* strontianite (SrCO3) (Pnma): BEEF-vdW volume per atom 13.7 Å³ per atom; vs experiment: volume = 12.84 Å³/atom (diffraction)
* rhombohedral CrBr₃: PBE+U volume per atom 32.5 Å³ per atom; vs experiment: volume = 25.74 Å³/atom (diffraction)
* orthorhombic perovskite SrHfO₃ (Pnma): r2SCAN meta-GGA volume per atom 13.7 Å³ per atom
* α-Zn₃P₂: r²SCAN+D4 volume per atom 18.0 Å³ per atom; vs experiment: volume = 18.59 Å³/atom (diffraction)
* B2 ScAl (Pm3̄m): SCAN volume per atom 19.0 Å³ per atom
* alpha-CoI₂: PBE0 volume per atom 35.3 Å³ per atom
* tetragonal PbTiO₃: r²SCAN+D4 volume per atom 12.9 Å³ per atom; vs experiment: volume = 12.66 Å³/atom (90 K, diffraction)
* Ag5 S4 Sb1 (Cmc2₁): OFR2 volume per atom 20.5 Å³ per atom; vs experiment: volume = 20.80 Å³/atom (diffraction)
* F6 Gd1 K3 (P2₁/c): rVV10 volume per atom 18.9 Å³ per atom
* monoclinic B₂S₃: GGA-PBE (remark: it relaxed far from the starting structure) volume per atom 26.7 Å³ per atom; vs experiment: volume = 20.04 Å³/atom (diffraction)
* Cs2 Mg1 Se8 Sn3 (P2₁2₁2₁): vdW-DF-cx volume per atom 32.7 Å³ per atom; vs experiment: volume = 33.29 Å³/atom (293 K, diffraction)
* monazite-type SrSeO₄: HSE06 hybrid DFT volume per atom 14.8 Å³ per atom; vs experiment: volume = 14.52 Å³/atom (diffraction)